Computed values

At the PET-OMat-S (machine-learned potential) level, Mn3Ni in I4/mmm shows a second-order elastic constant C44 of 123.3 GPa, a ν (Hill average) of 0.203, an isotropic aggregate VP of 5.114 km/s, a transverse acoustic velocity vT in polycrystalline form of 3.122 km/s and a Debye temperature from elastic constants of 455.4 K. At the DFT-PBEsol level, a neutral Cu vacancy (VCu) in Cs2AgCuO4 in Amm2 (supercell size: 32 atoms, reference: pure elements) (remark: doubtful) shows a defect formation energy of 5.06 eV. Experimentally, AgGaSe2 (I-42d) has a C11 of 80.1 GPa (inelastic neutron scattering), a C12 of 51.6 GPa (inelastic neutron scattering), a C13 of 52.6 GPa (inelastic neutron scattering) and a C33 of 70.7 GPa (inelastic neutron scattering). At the DFT-PBEsol level, chalcopyrite AgGaSe2 in I-42d shows a Voigt–Reuss–Hill shear modulus of 18.55 GPa, a modulus of elasticity (Hill average) of 50.50 GPa, a second-order elastic constant C11 of 79.06 GPa, a second-order elastic constant C12 of 53.80 GPa, a second-order elastic constant C13 of 52.13 GPa and a second-order elastic constant C33 of 70.97 GPa. According to DFT-PBEsol, the (100) Cu2GeSeTe2 surface in Imm2 (6.4 Å thick film) (remark: doubtful) has a density of states within about 0.2 eV of the Fermi energy of 0.214 states/eV per atom. At the PET-OMAD-S (machine-learned potential) level, the (100) BaAuIn2Ge surface in I4mm (9.3 Å thick film) shows an E_surf of 0.66 J m⁻². According to r²SCAN+D3(BJ), a neutral Cd vacancy (VCd) (site 3 of 3) in ordered Cd0.75Zn0.25Te in Pm (32-site supercell) (remark: doubtful: the moment doesn't fit the electron count, so bands are partly filled on this k-mesh) has a total magnetization of the cell of 1.242 Bohr magnetons and a max. atomic spin moment ms of 0.164 Bohr magnetons. At the DFT-HSE06 level, the (110) surface of MgPtNiAl in F-43m (17.0 Å film) (remark: doubtful: it includes the strain energy of another functional's geometry) shows an E_surf of 1.30 J m⁻². At the r²SCAN+rVV10 level, Ti2Pt9In in P4/mmm shows a density of states within about 0.4 eV of the Fermi energy of 0.394 states/eV per atom. At the DFT-PBEsol level, Sc4Sb3Te in Cmmm shows a density of states within about 0.4 eV of the Fermi energy of 0.344 states/eV per atom. According to DFT-r2SCAN, a Li dopant on a Pd site (LiPd) (next to 3 In and 9 Pd) in Pd2CuIn in P3m1 (12.5% Li substitution) has an a of 2.939 Å, a lattice parameter c of 8.520 Å, an avg. dopant–NN distance (12 neighbors) of 2.887 Å and a change in average atomic volume of 0.347 %. At the DFT-r2SCAN level, a neutral Te-on-Ag antisite in AgCuSnTe3 in P21/m (24-atom cell) (remark: doubtful: the cells may differ in a second way, such as a distortion that only some of them made, so their differences needn't come from the stated change) shows a density of states within about 0.4 eV of the Fermi energy of 0.408 states/eV per atom. According to DFT-PBEsol, a (100) film of AuCu2Zn (about 8 Å thick) has an E_vac − EF of 4.66 eV.